First-principles data

- B2 IrAl (#221): r2SCAN (remark: doubtful) N(E) within ~0.2 eV of E_F 0.239 states/eV per atom
- ScInN2 (P4/mmm), +3.6% shear strain between [001] and [110]: r2SCAN calculated E_g 0.96 eV
- Pb₂MgS₂Se (#164): PET-OMAD-S (machine-learned potential) G_H 30.12 GPa, aggregate Young's modulus Y (VRH) 76.94 GPa, single-crystal elastic constant C11 86.16 GPa, single-crystal elastic constant C12 36.25 GPa, single-crystal elastic constant C13 43.99 GPa, single-crystal elastic constant C33 100.9 GPa
- ZrWC (zirconium tungsten carbide) (#156): PBEsol single-crystal elastic constant C13 136.5 GPa, single-crystal elastic constant C33 423.7 GPa, single-crystal elastic constant C44 56.27 GPa, direction-averaged Drude plasma frequency 1.753 eV, free-carrier plasma energy in the ab plane 1.758 eV, c-axis Drude plasma frequency 1.745 eV
- L12 LuAl3 (Pm-3m): PBEsol (remark: doubtful) intrinsic resistivity at 300 K 7.3 μΩ-cm
- GaAl₂AsN₄ (#121): PBEsol crystallographic density D_x 4.462 g/cm³, avg. NN distance r_NN 1.946 angstrom, length of lattice vector a 4.563 angstrom, c 9.103 angstrom, As-site bond length averaged over the 4 nearest neighbours 2.145 angstrom
- rock-salt SrS (Fm-3m), +2.4% biaxial strain in the (001) plane: LDA reciprocal of the direction-averaged inverse hole effective mass 0.499 m_e, E_strained − E_unstrained 12.15 meV/atom, average in-plane normal stress (+ tensile, − compressive) 3.091 GPa
- chalcopyrite silver indium selenide: PBEsol incompressibility 54 GPa; vs experiment: bulk modulus 42 GPa (chalcopyrite)
- intermetallic TiTaRu₂ (#187): PBEsol cell volume per atom 15.0 A^3/atom
- antifluorite rubidium sulfide (#225), +2.25% uniaxial strain along [001]: PBEsol effective mass of electrons 0.33 m_e
- Ba₃Al₃SiGe₂H₃ (#146): PBE effective mass of electrons 0.25 m_e
- magnesium silicide (Mg₂Si) (#225), -0.8% uniaxial strain along [111]: WC E_strained − E_unstrained 0.474 meV/atom, uniaxial stress (tension positive) -0.885 GPa
- rock-salt NaCl (Fm-3m), +1.5% biaxial strain in the (001) plane, other dimensions held: PBEsol E_strained − E_unstrained 1.146 meV/atom, average in-plane normal stress (+ tensile, − compressive) 0.929 GPa
- CrB-type niobium monoboride (#63): PBEsol N(E) within ~0.2 eV of E_F 0.236 states/eV per atom, Fermi velocity averaged over the Fermi surface 5.930 10⁵ m/s, direction-averaged Drude plasma frequency 4.911 eV, mean ρ_0 × λ over crystal directions 13.74 10⁻¹⁶ Ω m²
- beta-lithium antimonide, -0.8% uniaxial strain along [110]: PBEsol incompressibility 34 GPa
- HfNbC₂ (hafnium niobium carbide) (#166): PBE N(E) within ~0.2 eV of E_F 0.336 states/eV per atom, Fermi velocity averaged over the Fermi surface 6.105 10⁵ m/s
- antifluorite Mg2Ge (Fm-3m), at 4.5 GPa: PBEsol incompressibility 70 GPa; vs experiment: Mg2Ge (Fm-3m) at ambient pressure: bulk modulus 54.6 GPa (single crystal, from measured single-crystal elastic constants)
- rock-salt cesium hydride: PBEsol effective mass of electrons 0.43 m_e
- Hf₂CN (#123): PBE N(E) within ~0.2 eV of E_F 0.221 states/eV per atom, Fermi velocity averaged over the Fermi surface 8.981 10⁵ m/s
- α-gallium nitride: PBEsol single-crystal elastic constant C33 383.9 GPa, single-crystal elastic constant C44 91.11 GPa, Voigt-Reuss-Hill Poisson ratio ν_VRH 0.263, calculated Vickers hardness (empirical relation) 16.14 GPa, longitudinal acoustic velocity (polycrystalline average) 7.376 km s⁻¹, transverse sound velocity v_t of the polycrystalline aggregate 4.182 km s⁻¹; vs experiment: C33 398 GPa (wurtzite, single crystal, bulk), C44 105 GPa (wurtzite), Poisson's ratio 0.183 (298 K), Vickers hardness 12 GPa (295 K), longitudinal speed of sound 7.799 km/s (single crystal, average of measured single-crystal elastic constants), transverse speed of sound 4.44 km/s (from the single-crystal elastic constants)
- CsCl-type SrCd: r2SCAN formation energy from the elements -0.34 eV per atom
- fluorite cadmium fluoride (#225), at 5 GPa: PET-OMAD-S (machine-learned potential) incompressibility 135 GPa; vs experiment: CdF2 (Fm-3m) at ambient pressure: bulk modulus 105.4 GPa (adiabatic)
- ordered AlP₀.₅Sb₀.₅ (#115), +0.75% uniaxial strain along [001]: WC (remark: doubtful) effective mass of electrons 0.26 m_e
- ordered Zn₀.₇₅Cd₀.₂₅Se (#215): PET-OMAD-S (machine-learned potential) cell volume per atom 23.7 A^3/atom
- intermetallic NaLi₂Bi (#225): LDA reciprocal of the direction-averaged inverse hole effective mass 0.133 m_e
- theta-Al₂Cu (#140), at 6 GPa: PBEsol incompressibility 135 GPa; vs experiment: Al2Cu (I4/mcm) at ambient pressure: bulk modulus 113.4 GPa (4.2 K, ultrasonic pulse-echo)
- intermetallic TiNbMoRu (#216): PBEsol incompressibility 229 GPa
- ordered In₀.₅Al₀.₅N (#160): LDA reciprocal of the direction-averaged inverse hole effective mass 0.358 m_e
- O3-NaCoO2 (R-3m), -0.5% biaxial strain in the (0001) plane: LDA effective mass of electrons 1.03 m_e
- rock-salt magnesium oxide, -2.4% biaxial strain in the (001) plane: PBEsol lowest optical phonon frequency at Γ (imaginary shown as negative) 323.5 cm-1
- HfSiC2 (R3m), +0.5% biaxial strain in the (0001) plane: PBEsol length of lattice vector a 3.305 angstrom, c 16.67 angstrom, crystallographic density D_x 7.285 g/cm³, avg. NN distance r_NN 1.968 angstrom, minimum first-shell distance around Si 1.888 angstrom, longest center-to-vertex distance in the Si coordination polyhedron 1.992 angstrom
- CsCl-type ruthenium aluminide: PBEsol crystallographic density D_x 8.068 g/cm³, avg. NN distance r_NN 2.577 angstrom, length of lattice vector a 2.976 angstrom, Al-site bond length averaged over the 12 nearest neighbours 2.710 angstrom; vs experiment: density 7.95 g/cm³ (B2), a = 2.992 Å (diffraction)